Computed values

AgAsO<sub>3</sub> (space group #2) by r2SCAN -> calculated band gap 0.88 eV
Tl4PbTe3 (space group I4/mcm), (101) surface by r2SCAN+rVV10 -> E<sub>surf</sub> 0.36 J/m^2
Sc3ZrO (space group Cm) by r2SCAN -> ρ 4.19 g/cm3, energy relative to the most stable decomposition products 34 meV per atom, cohesive energy E<sub>c</sub> 5.38 eV per atom, density of states at the Fermi level 0.59 per eV per atom
Mg<sub>2</sub>Pt (space group #227) by r2SCAN -> ΔE<sub>f</sub> -0.73 eV per atom; vs measured: Mg2Pt (I4/mcm): formation enthalpy = -196 kJ/mol (at 298 K, by solution calorimetry)
Sr8Mn4SnGe7O4S24 (space group Cm) by r2SCAN -> ΔE<sub>f</sub> -1.46 eV per atom
TiWB (space group #63) by r2SCAN -> surface formation energy of the most favourable termination of the easiest face at the B-rich extreme 2.15 J/m^2, WF of the most easily formed facet in its most stable termination at the boron-rich chemical potential limit 3.35 eV
KSnAs (space group P63mc), (0001) surface by r2SCAN+rVV10 -> E<sub>surf</sub> 0.53 J/m^2
BaAu<sub>5</sub> (space group #191), compare: mixture by PBEsol -> volume calculated with the PBEsol functional 21.38 Å^3/atom, PBEsol formation energy -0.438 eV per atom; vs measured: volume = 21.23 Å³/atom (diffraction)
(213)-oriented AgCu<sub>2</sub>SbTe<sub>4</sub> surface (space group #121) by r2SCAN+rVV10 -> E<sub>surf</sub> 0.45 J/m^2
Co<sub>7</sub>Ge<sub>8</sub>NbTe<sub>8</sub> (space group #1) by r2SCAN -> total magnetic moment per atom 0.00 μB per atom
(221)-oriented Pr<sub>2</sub>HgSi<sub>2</sub> surface (space group #127) by r2SCAN -> E<sub>surf</sub> 1.04 J/m^2
(011)-oriented ZrOsAl surface (space group #38), slab: large by r2SCAN -> ΔE_H* (r2SCAN) -0.917 eV
NaLaNi (space group #63), neutral missing nickel atom (VNi), Ni-rich by r2SCAN -> formation energy E<sub>f</sub> 0.35 eV
tetradymite (Bi14Te13S8) (space group R-3) by HSE06 with spin-orbit coupling -> calculated band gap 0.06 eV
Cu2BeSnTe4 (space group I-4) by the study of doping limits (r2SCAN+rVV10, against HSE06's band edges) -> n-type doping limit below the CBM 0.333 eV, E<sub>F</sub> − E<sub>V</sub> at the p-type doping limit -0.19 eV
MnCr<sub>2</sub>O<sub>8</sub> (space group #147) by r2SCAN+rVV10 (remark: the magnetic order is undecided) -> max. atomic moment 2.39 μB, saturation magnetization 0.25 T, magnetic energy difference ΔE = E<sub>other</sub> − E<sub>FM</sub> (lowest-energy other order) 0.0 meV per magnetic atom
Li<sub>2</sub>NiSiO<sub>4</sub> (space group #31), neutral missing nickel atom (VNi), Ni-rich by r2SCAN+U -> formation energy E<sub>f</sub> 4.57 eV
BaGe (space group #63) by r2SCAN -> mean E<sub>vac</sub> for a set of vacancies 1.18 eV
Sc<sub>2</sub>ZnGa<sub>5</sub> (space group #55) by r2SCAN -> ρ 6.30 g/cm3, energy relative to the most stable decomposition products -10 meV per atom, cohesive energy E<sub>c</sub> 3.48 eV per atom, density of states at the Fermi level 0.30 per eV per atom
MgPt<sub>5</sub>Ge (space group #123) by r2SCAN -> ΔE<sub>f</sub> -0.55 eV per atom
SmHf2N3 (space group P-3m1) by r2SCAN (remark: 4f moments left out) -> total magnetic moment per atom 0.00 μB per atom
KBaPSe4 (space group Pnma), (101) surface by r2SCAN+rVV10 -> CBM depth below vacuum (semi-local functional) 3.28 eV, semilocal IP 4.72 eV
(100)-oriented spinel Mg<sub>2</sub>GeO<sub>4</sub> surface by r2SCAN+rVV10 -> CBM depth below vacuum (semi-local functional) 5.02 eV, semilocal IP 9.15 eV
(101)-oriented W<sub>2</sub>C surface (space group #60) by r2SCAN -> E<sub>surf</sub> 2.93 J/m^2